{"formula": "InNbO4", "sg": "P-4m2, tetragonal", "case": "2 GPa", "xc": "GGA-PBE", "calculated band gap Eg [eV]": 1.97}
{"formula": "TaNb2C3", "sg": "P-3m1, trigonal", "xc": "GGA-PBE", "V/N [Å^3/atom]": 11.2}
{"formula": "CsCl-type IrGa", "sg": "Pm-3m", "xc": "PET-MAD-S 1.6 (machine-learned potential)", "remark": "without LO-TO splitting", "top zone-centre optical mode [1/cm]": 170}
{"formula": "B1 BaSe", "case": "[111] axis strained uniaxially by +2.4%", "lab value": "unstrained BaSe (B1, Fm-3m): density 5.02 g/cm³; unstrained BaSe (NaCl (B1) type, Fm-3m): a = 6.589 Å", "xc": "GGA-PBEsol", "a-axis lattice constant [angstrom]": 6.568, "theoretical density [g/cc]": 5.074, "average nearest-neighbour interatomic distance [angstrom]": 3.284, "distance from barium to the closest atom in its first coordination shell [angstrom]": 3.284, "maximum first-shell bond length around barium [angstrom]": 3.284, "average lateral strain [%]": -0.772}
{"formula": "CdGeN2", "sg": "P3m1, trigonal", "case": "under biaxial strain of +3% in the (0001) plane", "xc": "PET-OMat-S (machine-learned potential)", "strain energy [meV per atom]": 14.57, "mean in-plane stress σ∥ (positive = tensile) [GPa]": 5.385}
{"formula": "β-NaS", "sg": "P63/mmc, hexagonal", "case": "under biaxial strain of +1.5% in the (11-20) plane", "xc": "HSE06@PBE", "calculated minimum direct energy gap [eV]": 2.263}
{"formula": "In2GaPSb2", "sg": "Imm2, orthorhombic", "xc": "LDA", "remark": "doubtful", "Hill shear modulus [GPa]": 27.63, "isotropic Young's modulus in the Voigt–Reuss–Hill (VRH) scheme [GPa]": 70.98, "ν_VRH": 0.284, "estimated Vickers hardness (empirical correlation) [GPa]": 4.172, "speed of sound (longitudinal, polycrystalline) [km s⁻¹]": 4.077, "transverse elastic wave velocity in the polycrystal [km s⁻¹]": 2.238}
{"formula": "epsilon-FeSi", "lab value": "highest zone-centre phonon 454 cm⁻¹ (cubic B20, single crystal, 4 K, far-infrared reflectivity)", "xc": "GGA-PBEsol", "remark": "without LO-TO splitting", "top zone-centre optical mode [1/cm]": 479}